Simulation summary

| compound | symmetry | case | measured | method | remark | result |
|---|---|---|---|---|---|---|
| Ba$_2$SrMgO | P4/mmm, #123 | - | - | r2SCAN | - | unit-cell parameter a 5.698 Å; cell length c 5.133 Å |
| Ag$_3$PSe$_4$ | Pmn2$_1$, #31 | copper-for-phosphorus substitution, 1 out of 4 | - | r2SCAN | - | unit-cell parameter a 7.994 Å; unit cell dimension b 7.151 Å; cell length c 6.724 Å; average distance from the dopant site to its 4 nearest neighbors 2.346 Å; lattice volume change on a per-atom basis -1.457 % |
| Rh$_5$CuAl$_4$ | P4/mmm, #123 | - | - | r2SCAN | - | unit-cell parameter a 2.971 Å; cell length c 14.84 Å; ρ$_{calc}$ 8.696 g/cm³; mean nearest-neighbour (NN) spacing 2.542 Å; minimum distance between any two atoms 2.507 Å |
| MgLa$_2$CBi | P4/mmm, #123 | tin-for-magnesium substitution, 1 out of 6 | - | r2SCAN | - | unit-cell parameter a 5.349 Å; cell length c 4.482 Å; average distance from the dopant site to its 2 nearest neighbors 2.429 Å; lattice volume change on a per-atom basis 0.587 % |
| YAu$_4$Zn$_3$ | R$\bar{3}$m, #166 | scandium-for-yttrium substitution, 1 out of 4 | - | r2SCAN | - | unit-cell parameter a 4.413 Å; cell length c 25.21 Å; average distance from the dopant site to its 14 nearest neighbors 3.180 Å; lattice volume change on a per-atom basis -1.483 % |
| VSnS2Se2 | Pm | - | - | rVV10 | - | unit-cell parameter a 6.579 Å; unit cell dimension b 3.587 Å; cell length c 11.69 Å; angle between the a and c axes of the conventional cell 91.52 deg |
| SnGeSi$_2$O$_8$ | P2/m, #10 | antimony-for-tin substitution, 1 out of 4 | - | r2SCAN | - | unit-cell parameter a 4.389 Å; unit cell dimension b 2.860 Å; cell length c 8.852 Å; average distance from the dopant site to its 6 nearest neighbors 2.055 Å; lattice volume change on a per-atom basis 0.933 % |
| AgCd | Pm$\bar{3}$m, #221 | lithium-for-silver substitution, with 12.5% lithium | - | r2SCAN | - | unit-cell parameter a 3.343 Å; average distance from the dopant site to its 8 nearest neighbors 2.876 Å; lattice volume change on a per-atom basis -0.797 % |
| KAs$_2$ | C2/m, #12 | strontium-for-potassium substitution, 1 out of 12 | - | r2SCAN | - | unit-cell parameter a 13.01 Å; unit cell dimension b 3.714 Å; cell length c 8.893 Å; average distance from the dopant site to its 10 nearest neighbors 3.487 Å; lattice volume change on a per-atom basis -0.405 % |
| Cu$_2$Sn$_3$ | P6$_3$/mmc, #194 | - | - | r2SCAN | - | unit-cell parameter a 4.343 Å; cell length c 12.66 Å; ρ$_{calc}$ 7.762 g/cm³; mean nearest-neighbour (NN) spacing 2.649 Å; average nearest-neighbor distance around Cu (CN = 8) 2.731 Å |
| TiNi$_2$Si$_6$ | C2/m, #12 | - | - | r2SCAN | - | unit-cell parameter a 7.457 Å; unit cell dimension b 10.64 Å; cell length c 3.648 Å; ρ$_{calc}$ 4.389 g/cm³; mean nearest-neighbour (NN) spacing 2.378 Å; average nearest-neighbor distance around Ti (CN = 8) 2.602 Å |
| CaScAsO | Pmma, #51 | - | - | r2SCAN | - | unit-cell parameter a 6.121 Å; unit cell dimension b 4.042 Å; cell length c 6.671 Å |
| As2SSe2 | P-1 | Sn substituting for As (next to 3 Se), 1 in 12 | - | rVV10 | - | unit-cell parameter a 3.506 Å; unit cell dimension b 8.915 Å; cell length c 9.412 Å; average distance from the dopant site to its 3 nearest neighbors 2.712 Å; lattice volume change on a per-atom basis -0.661 % |
| MgZn$_2$SSe$_2$ | I$\bar{4}$m2, #119 | - | - | HSE06 | - | unit-cell parameter a 4.014 Å; cell length c 17.16 Å; ρ$_{calc}$ 4.144 g/cm³; mean nearest-neighbour (NN) spacing 2.439 Å; minimum distance between any two atoms 2.384 Å |
| double perovskite Sr$_2$LuBiO$_6$ | - | hafnium-for-lutetium substitution, 1 out of 4 | - | r2SCAN | - | unit-cell parameter a 5.861 Å; unit cell dimension b 5.954 Å; cell length c 10.18 Å; average distance from the dopant site to its 6 nearest neighbors 2.093 Å; lattice volume change on a per-atom basis 0.204 % |
| Pb$_4$SnSe$_3$Te$_2$ | I4mm, #107 | - | - | r2SCAN | - | unit-cell parameter a 4.471 Å; cell length c 31.53 Å; ρ$_{calc}$ 7.586 g/cm³; mean nearest-neighbour (NN) spacing 3.013 Å; average nearest-neighbor distance around Se (CN = 6) 3.131 Å |
| La$_4$Ti$_3$O$_{12}$ | R$\bar{3}$, #148 | gold-for-titanium substitution (site 1 of 2), 1 out of 6 | - | HSE06 | - | unit-cell parameter a 5.599 Å; cell length c 26.27 Å; average distance from the dopant site to its 6 nearest neighbors 2.071 Å; lattice volume change on a per-atom basis 1.898 % |
| černýite (copper cadmium tin sulfide) | - | platinum-for-tin substitution, 1 out of 5 | - | r2SCAN | - | unit-cell parameter a 5.516 Å; cell length c 10.99 Å; average distance from the dopant site to its 4 nearest neighbors 2.332 Å; lattice volume change on a per-atom basis -1.421 % |
| rubidium triiodide | Pnma, #62 | - | a = 10.908, b = 6.655, c = 9.711 Å (crystal structure determination, on the paper's own axes) | HSE06 | - | unit-cell parameter a 11.01 Å; unit cell dimension b 6.922 Å; cell length c 10.02 Å; ρ$_{calc}$ 4.055 g/cm³; mean nearest-neighbour (NN) spacing 3.116 Å; minimum distance between any two atoms 2.843 Å |
| Cu3P2O8 | R3 | Sb substituting for P (site 2 of 2), 1 in 4 | - | r2SCAN | not the ground state | unit-cell parameter a 8.002 Å; cell length c 8.485 Å; average distance from the dopant site to its 4 nearest neighbors 1.925 Å; lattice volume change on a per-atom basis 1.909 % |
| hP12-tungsten diboride | P6$_3$/mmc, #194 | bismuth-for-tungsten substitution, 1 out of 16 | - | r2SCAN | - | unit-cell parameter a 3.027 Å; cell length c 14.19 Å; average distance from the dopant site to its 10 nearest neighbors 2.556 Å; lattice volume change on a per-atom basis 2.777 % |
| Sc$_2$MnGe$_2$ | P4/mbm, #127 | - | - | r2SCAN | not the ground state | unit-cell parameter a 6.736 Å; cell length c 4.026 Å; ρ$_{calc}$ 5.275 g/cm³; mean nearest-neighbour (NN) spacing 2.645 Å; minimum distance between any two atoms 2.567 Å |
| Fe$_5$Ni | - | (010) thin film, around 15 Å thick, {110} surface in the parent cubic setting | - | PBEsol | not the ground state; doubtful | unit-cell parameter a 4.180 Å; unit cell dimension b 4.189 Å; mean nearest-neighbour (NN) spacing 2.405 Å; thickness excluding van der Waals radii 13.43 Å |
| HfZrRuRh | F-43m | - | - | r2SCAN | - | unit-cell parameter a 6.507 Å; ρ$_{calc}$ 11.42 g/cm³; mean nearest-neighbour (NN) spacing 2.818 Å; minimum distance between any two atoms 2.818 Å |